Simulation summary

formula	symmetry	system	measured	method	remark	result
PtSSe	P3m1	-	-	rev-vdW-DF2	doubtful	density of states within about 0.4 eV of the Fermi level 0.199 states/eV per atom
ZnSn3O4	I4mm	2D sheet, number of layers: 2	-	B3LYP	doubtful	ionization potential 5.8 eV
ε-Cu3Sn	Pmmn	(100) surface, 8.5 Å film	-	PBE	-	work function 4.5 eV
zinc-blende InP	F-43m	-	band gap 1.3 eV (300 K)	PBE0@PBE	-	calculated smallest direct gap 1.796 eV
ZnAl6SnN8	Pm	neutral N vacancy defect (site 4 of 6), supercell size: 32 atoms	-	PBE+D3(BJ)	-	net spin moment of the cell 1 μB; largest spin moment on one atom 0.105 μB
epsilon-FeSi	P213	(001) slab, 4.5 Å thick film	bulk FeSi (cubic FeSi (B20), P213): smallest direct gap 0.07 eV (single crystal, 7 K, spectroscopic ellipsometry)	PBEsol	doubtful: the gap is so narrow that the bands may be crossed or inverted	calculated smallest direct gap 0.235 eV
beta-Ga2O3	C2/m	neutral Ga vacancy defect (4-fold site), supercell size: 30 atoms	undoped Ga2O3 (C2/m): band gap 4.8 eV (approximate)	r2SCAN	-	calculated widest gap near the Fermi level 1.784 eV; calculated gap between filled and empty levels 0.599 eV
BiSb5Te9	Cm	2D sheet, number of layers: 2	-	PET-OMat-S+D3(BJ) (machine-learned potential)	-	cleavage energy 0.4 J/m²
ordered Ge1.5Si1.5N4	R-3m	neutral Ge vacancy defect (4-fold site), supercell size: 28 atoms	-	PBE	-	mean outward shift of the defect site's first shell of neighbours 0.165 Å; largest shift of a host atom 0.198 Å
ordered InSe0.625S0.375	Cm	-	-	PET-OMAD-S+D3(BJ) (machine-learned potential)	-	shear modulus (Hill average) 18.90 GPa; Young's modulus (Hill average) 48.13 GPa; Poisson's ratio (Hill average) 0.273
wurtzite GaP	P63mc	-	GaP (F-43m): volume 20.24 Å³/atom (diffraction)	PBE	-	volume 21 Å³ per atom
Ta2MoN3	R32	-	-	MACE-MPA-0 (machine-learned potential)	-	volume 11 Å³ per atom
K2TaNbO6	Amm2	-	-	r2SCAN	-	lattice constant a 3.986 Å; lattice constant b 7.974 Å; lattice constant c 8.088 Å
In3Se2S	Cm	2D sheet, number of layers: 2	-	HSE06@PBE	-	ionization potential 6.2 eV
pyrite-type TiO2	Pa-3	-	TiO2 (phase not stated): formation enthalpy -944.7 kJ/mol (298 K)	LAK	doubtful: it includes the strain energy of another functional's geometry	formation energy -3.2 eV per atom
LiYCu4	F-43m	Fe substituting for Cu, 1 in 16	-	PBEsol	-	density of states within about 0.4 eV of the Fermi level 0.582 states/eV per atom; spin polarisation near the Fermi level -12.43 %; net spin moment of the cell 1.952 μB; largest spin moment on one atom 2.066 μB
1T-TiSe2	-	neutral Se self-interstitial, supercell of 27 atoms, under titanium-rich conditions	-	LDA	doubtful: it includes the strain energy of another functional's geometry	formation energy 4.1 eV
Cu3VSe3S	R3m	-	-	PBEsol	-	calculated band gap 0.8 eV
C14 Mg2Y	P63/mmc	neutral Y vacancy, 36-atom cell	-	PBE	-	density of states within about 0.4 eV of the Fermi level 1.004 states/eV per atom
TlGaS2	P3m1	2D sheet, 1-layer	-	PBEsol+D3	doubtful	ionization potential 6.4 eV
GaB6As	C2	neutral B vacancy defect (site 3 of 12), relative to the pure elements, supercell of 32 atoms	-	r2SCAN+rVV10	doubtful: it includes the strain energy of another functional's geometry	formation energy 2.3 eV
BaPbTi2O6	I4mm	-	-	PBEsol	-	static dielectric constant 186
Ga3Al2InN6	P31m	-	-	PBEsol	-	density 5.494 g/cm³; mean distance to the nearest neighbour 1.931 Å; lattice constant a 5.569 Å; lattice constant c 5.199 Å; mean distance from Al to its 4 nearest neighbours 1.886 Å; mean distance from In to its 4 nearest neighbours 2.147 Å
Cu3In2AlO6	C2/m	(100) slab, 21.1 Å thick film	-	PBEsol	-	mean distance to the nearest neighbour 1.878 Å; distance between the film's outermost nuclei 20.52 Å; shortest distance between two atoms 1.784 Å
3R-GaSe	-	neutral Ga vacancy defect (site 2 of 2), -1.5% biaxial (0001) strain, 28-atom supercell, Se-rich conditions	-	PET-OMAD-S+D3(BJ) (machine-learned potential)	-	formation energy 1.0 eV
PtPdGeSi	Pmc21	(010) slab, 12.2 Å thick film	-	PET-OMAD-S (machine-learned potential)	-	surface energy 1.7 J/m²
Mo6GaSb	Pm-3	neutral Mo-on-Ga antisite, 32-atom cell, from the pure elements	-	PBEsol	doubtful: it includes the strain energy of another functional's geometry	formation energy 1.5 eV
ordered Mg0.8Cd0.2Se	R3m	(11-20) slab, 8.5 Å thick film	-	PBE	-	surface energy 0.4 J/m²
ScCl3	R-3	2D sheet, number of layers: 3	-	HSE06	-	ionization potential 9.0 eV
Ga3AsSb2	Imm2	(100) surface, 4.3 Å film	-	PET-MAD-S 1.6 (machine-learned potential)	-	surface energy 0.5 J/m²
Li3CrO4	Pmn21	-	-	r2SCANh	-	calculated widest gap near the Fermi level 2.042 eV; calculated gap between filled and empty levels 1.395 eV; largest spin moment on one atom 0.977 μB
BaPd2SbBi	Pmm2	neutral Bi vacancy (4-fold site), 30-atom cell	-	PBE	-	mean outward shift of the defect site's first shell of neighbours -0.032 Å; largest shift of a host atom 0.107 Å